DFT results

Formula & Symmetry & Case & Functional & Remark & Result & measured \\
\hline
AuCuAl$_2$O$_4$ & P$\bar{6}$m2 & - & r2SCAN & - & density 7.462 g/cc; mean nearest-neighbour distance 1.917 Å; a-axis lattice constant 2.875 Å; lattice constant c 11.76 Å; mean distance d$_{avg}$ of the 6 nearest atoms from the Al site 1.914 Å & - \\
Cd$_3$ZnS$_3$Se & Pm & - & LDA & - & conduction-band effective mass 0.11 m0 & - \\
TaNb$_2$MoCo$_2$ & Fmm2 & - & r2SCAN & - & E$_f$ -0.08 eV/atom & - \\
Mg2CoAl3 & P63/mmc & - & r2SCAN & - & atomic volume 16.0 Å³ per atom & - \\
MgCu$_2$Zn & Fm$\bar{3}$m & - & PET-OMAD-S (machine-learned potential) & - & G$_{Hill}$ 30.76 GPa; VRH-averaged elastic modulus E 83.14 GPa; elastic stiffness c11 102.8 GPa; elastic stiffness c12 88.26 GPa; elastic stiffness c44 71.32 GPa; Poisson's ratio ν$_H$ in the Hill approximation 0.351 & - \\
ZrPt$_3$S$_8$ & P$\bar{3}$m1 & on the lattice of Hf3ZrS8 & rVV10 & - & calculated electronic band gap 0.73 eV & - \\
LaInSe$_2$ & R3m & - & HSE06 & - & E$_f$ -1.49 eV/atom & - \\
Ba$_2$ScO$_3$F & P4/nmm & -2.4% uniaxial strain along [001] & PBEsol & - & wavenumber of the lowest-lying optical phonon at the Brillouin zone centre (negative if imaginary) 43.92 cm⁻¹ & - \\
TiNi$_2$Si$_2$ & I4/mmm & - & HSE06 & - & E$_f$ -0.66 eV/atom & - \\
CsK$_4$H$_5$ & C2/m & -1.5% biaxial strain in the (001) plane & sX-LDA & - & calculated min. direct gap 3.273 eV & - \\
CaSnF6 & P312 & - & r2SCAN & - & wavenumber of the lowest-lying optical phonon at the Brillouin zone centre (negative if imaginary) 82.19 cm⁻¹; relative permittivity ε$_r$ (electronic contribution, averaged over directions) 2.037; orientationally averaged refractive index in the long-wavelength limit 1.427; Δn (n$_e$ − n$_o$) 0.020 & - \\
CrB-type YGe & - & +1.2% shear strain between [010] and [100] & r2SCAN & without LO-TO splitting & highest Γ-point phonon frequency 207 cm⁻¹ & - \\
krypton dichloride & P4$_2$/mnm & - & HSE06 & - & calculated min. direct gap 4.593 eV & - \\
YInS$_2$ & R$\bar{3}$m & on the lattice of ScInS2 & HSE06 & - & calculated electronic band gap 1.22 eV & - \\
CdI2-type silicon disulfide & - & +3% biaxial strain in the (0001) plane & LDA & without LO-TO splitting & highest Γ-point phonon frequency 539 cm⁻¹ & unstrained SiS2 (bulk chain structure of edge-sharing tetrahedra, Ibam): highest zone-centre phonon = 630 cm⁻¹ (Raman) \\
AlBPSb & P3m1 & +2% biaxial strain in the (0001) plane & SevenNet-l3i5 (machine-learned potential) & - & strain energy 6.621 meV atom⁻¹; average in-plane stress (tensile positive) 2.571 GPa & - \\
NbZrCN & Pmm2 & - & PET-OMat-S (machine-learned potential) & - & E$_f$ -1.05 eV/atom & - \\
Cd$_5$ZnSSe$_5$ & R3 & +0.5% biaxial strain in the (0001) plane & r2SCAN & - & atomic volume 27.3 Å³ per atom & - \\
ScInN2 & C2/m & - & PBEsol & - & G$_{Hill}$ 115.0 GPa; VRH-averaged elastic modulus E 288.4 GPa; Poisson's ratio ν$_H$ in the Hill approximation 0.254; v$_L$ (polycrystal) 7.279 km/s; isotropic aggregate V$_S$ 4.181 km/s & - \\
BaLaIr$_2$Ge$_6$ & Amm2 & - & PBEsol & - & wavenumber of the lowest-lying optical phonon at the Brillouin zone centre (negative if imaginary) 79.92 cm⁻¹ & - \\
MgCd$_2$S$_2$Se & Imm2 & at 1 GPa & PET-MAD-S 1.6+D3(BJ) (machine-learned potential) & - & wavenumber of the lowest-lying optical phonon at the Brillouin zone centre (negative if imaginary) 45.83 cm⁻¹ & - \\
Li$_2$InGaSeTe$_3$ & P1 & at 6 GPa & M08-SO & - & calculated min. direct gap 2.996 eV & - \\
In3Al2P5 & Imm2 & - & PBEsol & - & E$_f$ -0.35 eV/atom & - \\
Cd$_2$Ga$_2$O$_5$ & R3m & - & r2SCAN & - & conduction-band effective mass 0.16 m0 & - \\